First-principles data

DFT (r2SCAN) gives LaPdSi (P63/mmc) a DOS near EF (about ±0.2 eV) of 0.825 states/eV per atom, a Drude ħω_p (rms average over x, y and z) of 4.513 eV, a Drude plasma frequency for light polarized in the basal plane of 5.323 eV, a bare c-axis plasma frequency ωp,c of 2.107 eV, a bulk resistivity × MFP, directional mean of 13.79 10⁻¹⁶ Ω m² and an ab-plane ρ × λ of 10.22 10⁻¹⁶ Ω m². WC gives SrCuBi (P-6m2) a DOS near EF (about ±0.2 eV) of 0.274 states/eV per atom and a ⟨vF⟩ of 3.865 10⁵ m/s. hybrid DFT (HSE06) predicts that A15 V3Ge (Pm-3n) (ε_[110] = +1.2%, uniaxial) has a DOS near EF (about ±0.2 eV) of 0.822 states/eV per atom, an energy relative to the unstrained structure of -0.669 meV/atom and a uniaxial stress (+ tensile, − compressive) of 1.974 GPa. DFT (PBEsol) gives Ta2CuRuNi2Ga2 (C222) (using the V2CuRuNi2Ga2 cell parameters) a DOS near EF (about ±0.2 eV) of 0.477 states/eV per atom. HISS predicts that Ti2ZnN (P63/mmc) has a DOS near EF (about ±0.2 eV) of 0.308 states/eV per atom. In the lab, unstrained Fe3Sn (P63/mmc) shows an ordered moment of 2.27 μB (single crystal, for Fe, 2 K, SQUID saturation magnetisation per Fe). hybrid DFT (HSE06) gives D019 Fe3Sn (P63/mmc) (+3.6% shear strain between [11-20] and [0001]) a DOS near EF (about ±0.2 eV) of 0.297 states/eV per atom, a spin polarization around the Fermi energy of -19.28 %, a maximum atom-resolved spin moment of 3.081 Bohr magnetons, an energy relative to the unstrained structure of 1.655 meV/atom and a shearing stress of 1.248 GPa. DFT (r2SCAN) gives Cu7Si (Fm-3m) (ε_[110] = -0.5%, uniaxial) a DOS near EF (about ±0.2 eV) of 0.254 states/eV per atom, an energy relative to the unstrained structure of 0.164 meV/atom and a uniaxial stress (+ tensile, − compressive) of -0.912 GPa. r²SCAN+D3(BJ) gives MgPt5As (P4/mmm) a DOS near EF (about ±0.2 eV) of 0.392 states/eV per atom.